{"formula": "ScAlBN3", "sg": "P3m1", "xc": "HSEsol", "computed band gap [eV]": 3.72}
{"formula": "BiSbSe4Sn", "case": "nanosheet", "xc": "r²SCAN", "computed band gap [eV]": 0.74}
{"formula": "GeSe", "case": "nanosheet", "xc": "HSE06@PBE", "computed band gap [eV]": 1.22}
{"formula": "CoNiBr4", "case": "sheet, +2.25% biaxial strain in its plane", "xc": "r²SCAN", "computed band gap [eV]": 1.64}
{"formula": "CuZnS2", "sg": "P-4m2", "case": "+2% biaxial strain in the (110) plane", "xc": "PBE+D3(BJ)", "computed band gap [eV]": 0.00}
{"formula": "ordered In0.875Al0.125N", "sg": "P-42m, no. 111", "xc": "HSE06", "computed band gap [eV]": 0.96}
{"formula": "AlB2Sb3", "sg": "P3m1, no. 156", "xc": "HSE06", "computed band gap [eV]": 0.00}
{"formula": "Cl2HfN2Sn", "case": "nanosheet", "xc": "HSE06", "computed band gap [eV]": 3.17}
{"formula": "AlO3Y", "sg": "R-3c, no. 167", "xc": "HSE06@PBE", "computed band gap [eV]": 7.00}
{"formula": "Pb2S2TeZn", "sg": "I4mm, no. 107", "xc": "PBEsol", "computed band gap [eV]": 0.00}
{"formula": "ordered ZnTe0.25Se0.75", "sg": "R3m, no. 160", "xc": "optB88-vdW", "computed band gap [eV]": 0.44}
{"formula": "L21 AlCo2Fe", "xc": "WC", "computed band gap [eV]": 0.00}
{"formula": "ordered Ti0.5Hf0.5Si0.5Ge0.5", "sg": "Pmmm, no. 47", "case": "on the lattice of TiNbSiGe", "xc": "WC", "computed band gap [eV]": 0.00}
{"formula": "AgNaS", "sg": "Pnma, no. 62", "xc": "HSE06+D3(BJ)", "computed band gap [eV]": 1.06}
{"formula": "ordered Sc0.5Al0.5N", "sg": "P3m1, no. 156", "case": "on the lattice of ScGaN2", "xc": "BLYP", "computed band gap [eV]": 3.19}
{"formula": "Al4AsPSb2", "sg": "Pm", "case": "at 3 GPa", "xc": "HSE06@PBE", "computed band gap [eV]": 1.19}
{"formula": "Ag4HfS4", "sg": "I-42m", "case": "on the lattice of Au4HfS4", "xc": "PBE", "computed band gap [eV]": 1.09}
{"formula": "ordered In0.5Ga0.5YN2", "sg": "P-42m, no. 111", "xc": "rSCAN", "computed band gap [eV]": 0.80}
{"formula": "BaClP", "sg": "Cc, no. 9", "case": "-2% biaxial strain in the (001) plane", "xc": "HSE06@PBE", "computed band gap [eV]": 1.62}
{"formula": "B1 HNa", "case": "-0.5% biaxial strain in the (001) plane", "xc": "HSE06@PBE", "computed band gap [eV]": 4.86}
{"formula": "Sb2Se3", "case": "sheet", "xc": "PBEsol+D3", "computed band gap [eV]": 0.75}
{"formula": "Br2CuO2Sr2", "sg": "I4/mmm, no. 139", "xc": "rev-vdW-DF2+U", "computed band gap [eV]": 0.00}
{"formula": "NbP", "sg": "I41md, no. 109", "case": "+1% biaxial strain in the (001) plane", "xc": "rSCAN", "computed band gap [eV]": 0.00, "lab value": "unstrained NbP (I41md): band gap 0 eV (a metal, no gap)"}
{"formula": "ordered W0.5Mo0.5S1.75Se0.25", "sg": "Cm, no. 8", "case": "+0.5% uniaxial strain along [001]", "xc": "PBE+D3(BJ)", "computed band gap [eV]": 0.79}
{"formula": "HfO2", "sg": "P42/nmc", "case": "-0.8% biaxial strain in the (001) plane", "xc": "PBE", "computed band gap [eV]": 4.59, "lab value": "unstrained HfO2 (monoclinic, P21/c): band gap 5.7 eV"}
{"formula": "SnSi2Ge3", "sg": "I-4m2", "case": "-0.75% biaxial strain in the (001) plane", "xc": "PBE", "computed band gap [eV]": 0.25}
{"formula": "PSbScV", "sg": "P63mc, no. 186", "xc": "LDA", "computed band gap [eV]": 0.00}
{"formula": "ordered ScIn0.5Al0.5O3", "sg": "P-6m2, no. 187", "case": "on the lattice of Sc2GaAlO6", "xc": "HSE06", "computed band gap [eV]": 4.57}
{"formula": "CdZn3Se2Te2", "sg": "Pm", "xc": "HSE06@PBE", "computed band gap [eV]": 1.38}
{"formula": "ordered Sn0.5Ge0.25Si0.25O2", "sg": "Pm, no. 6", "xc": "HSE06@PBE", "computed band gap [eV]": 2.94}
{"formula": "TaRu2Al", "sg": "P4/mmm", "case": "+1.5% uniaxial strain along [100], other dimensions held", "xc": "PBE", "computed band gap [eV]": 0.00}
{"formula": "OPb", "case": "nanosheet, +1.5% biaxial strain in its plane", "xc": "WC", "computed band gap [eV]": 2.48}